* monoclinic C5H11NO2 (P21/c), at 4 GPa: r²SCAN+D3(BJ) (remark: doubtful) m_h* (harmonic average over directions) 3.252 m₀
* trigonal VPt2S2Se4 (P-3m1), spins alternating (10-10) planes: rev-vdW-DF2 calculated energy gap 0.00 eV
* tetragonal Au2CoSn (P4/mmm): DFT-LDA atomic volume 16.6 Å³ per atom
* orthorhombic Lu4CO3 (Cmmm), -1.5% biaxial strain in the (001) plane: GGA-PBEsol atomic volume 12.8 Å³ per atom
* stannite-type Cu2CdSnTe4, -1.5% uniaxial strain along [100]: HSE calculated smallest valence-to-conduction band gap at the same k-point 0.632 eV
* Pb4Sn2Se5Te (P3m1), +1.2% shear strain between [1-100] and [11-20]: HSE calculated energy gap 0.26 eV
* monoclinic Co2PdNi3 (P2/m): r²SCAN density of states within about 0.2 eV of the Fermi energy 0.856 states/eV per atom, spin polarisation in the vicinity of the Fermi level -69.22 %, largest atomic spin magnetic moment 1.983 μ_B
* PbCN2 (P63/mmc): CHGNet 0.3.0 (machine-learned potential) atomic volume 18.1 Å³ per atom; vs lab value: PbCN2 (Pna21): volume 15.75 Å³/atom (diffraction)
* hexagonal Ba3RhC3N3 (P63/m): GGA-PBEsol atomic volume 20.9 Å³ per atom
* cubic Y3TiN (Pm-3m): PET-OMat-S (machine-learned potential) incompressibility 73 GPa
* tetragonal BaZnAsF (P4/nmm): evGW0@PBEsol calculated smallest valence-to-conduction band gap at the same k-point 1.023 eV
* Sr2CoBiO6 (I4/m): r²SCAN (remark: doubtful) atomic volume 13.3 Å³ per atom
* tetragonal Sc4RuCo (P4/mmm), +1% biaxial strain in the (001) plane: GGA-PBEsol density of states within about 0.2 eV of the Fermi energy 0.732 states/eV per atom, spin polarisation in the vicinity of the Fermi level -2.41 %, largest atomic spin magnetic moment 0.701 μ_B, E_strained − E_unstrained 2.065 meV/atom, mean biaxial stress (tension positive) 1.681 GPa
* tetragonal YTi2Co3 (P4/mmm), on the lattice of YHf2Co3: EV93 spin polarisation in the vicinity of the Fermi level 20.26 %, largest atomic spin magnetic moment 1.092 μ_B
* fluorite-type SiO2 (Fm-3m): GGA-PBEsol (remark: without LO-TO splitting) top zone-centre optical mode 608 cm⁻¹; vs lab value: SiO2 (P42/mnm): highest zone-centre phonon 966.2 cm⁻¹ (Raman)
* tetragonal CaLi2SiTe4 (I-42m): PET-OMat-S (machine-learned potential) lowest optical-branch frequency at the BZ center (negative for an imaginary mode) 52.82 cm⁻¹
* hexagonal Hf3Zr3PtSb2 (P-62m): HSE density of states within about 0.2 eV of the Fermi energy 0.434 states/eV per atom
* BaSrCuAsO (Pm), Pm order with 64% unlike pairs: GGA-PBEsol (remark: doubtful: a label or description may not fit the structure that was computed) calculated energy gap 0.46 eV
* monoclinic LiSbO2 (P21/m): rev-vdW-DF2 (remark: without LO-TO splitting) top zone-centre optical mode 672 cm⁻¹
* orthorhombic MnPd11 (Immm), -1.6% biaxial strain in the (001) plane: PET-OMat-S (machine-learned potential) (remark: not the ground state) atomic volume 15.1 Å³ per atom
* monoclinic Cs4IrS4 (C2/m), +3% uniaxial strain along [100]: GGA-PBEsol (remark: not the ground state) magnetic moment 0.33 μB per atom
* monoclinic YC2 (C2/m): PET-OMat-S (machine-learned potential) formation energy -0.33 eV atom⁻¹; vs lab value: YC2 (I4/mmm): formation enthalpy -26 kcal/mol (298.15 K)
* cubic Y3SiN (Pm-3m): DFT-LDA density of states within about 0.2 eV of the Fermi energy 0.547 states/eV per atom
* monoclinic Pd4Te3SeBr8 (Cm), on the lattice of Pd4Te3SeI8: rev-vdW-DF2 m_h* (harmonic average over directions) 1.752 m₀
* tetragonal CaAuZn2Ga (I4mm), on the lattice of SrAuZn2Ga: GGA-PBEsol density of states within about 0.2 eV of the Fermi energy 0.476 states/eV per atom
* In2Al5P3Bi4 (R3m): r²SCAN calculated energy gap 0.00 eV
* monoclinic NiVO4 (P2/c): BLYP magnetic moment 0.17 μB per atom
* monoclinic Nb2SnO6 (C2/c): GGA-PBEsol atomic volume 12.9 Å³ per atom; vs lab value: volume 12.87 Å³/atom (diffraction)
* monoclinic BeGePSb (Cc): SCAN (remark: doubtful: it includes the strain energy of another functional's geometry) formation energy -0.12 eV atom⁻¹
* Al2NP (R3m), at 2 GPa: PET-OMat-S (machine-learned potential) atomic volume 14.9 Å³ per atom
* orthorhombic Ag3ClI2 (Imm2): MACE-MPA-0 (machine-learned potential) (remark: without LO-TO splitting) top zone-centre optical mode 155 cm⁻¹
* triclinic C14H12N2O4 (P-1): PBEsol+D3(BJ) (remark: doubtful) average electron effective mass 3.01 m₀